DFT results

crystal, symmetry, theory, calculated band gap [eV], measured
RuSeZr, "F-43m, no. 216", hybrid DFT (HSE06), 0.53, -
GdO3Ta, "P2_1, no. 4", hybrid DFT (HSE06), 2.37, -
Na9O18RhSi6, "Pc, no. 7", hybrid DFT (HSE06), 4.00, -
CdHg2K2S4, "Pbcn, no. 60", hybrid DFT (HSE06), 2.97, -
InK3P2, "Ibam, no. 72", DD-r2SCANH with spin-orbit coupling, 2.10, -
beta-hafnium oxide phosphate, -, hybrid DFT (HSE06), 6.73, -
Al4As4CdS, "R3m, no. 160", DD-r2SCANH with spin-orbit coupling, 2.45, -
SSiTe, "P2_1/c, no. 14", HSE06 with spin-orbit coupling, 2.47, -
GaAl3Sb4, I-42m, hybrid DFT (HSE06), 1.46, -
Pd3S2, "R32, no. 155", DFT (r2SCAN), 0.00, -
AuO, "P4_2/mmc, no. 131", DFT (r2SCAN), 0.00, -
BiNb3NiO13Pb3, "P1, no. 1", hybrid DFT (HSE06), 1.89, -
F6LiV, "R-3, no. 148", DD-r2SCANH, 7.73, -
ZnCN2 (zinc cyanamide), "I-4m2, no. 119", hybrid DFT (HSE06), 4.34, ZnCN2 (I-42d): band gap = 4.32 eV (indirect gap)
Lu2MoO6, "P2/c, no. 13", hybrid DFT (HSE06), 3.74, -
Mg2CdZnS4, I-42m, TASK, 4.12, -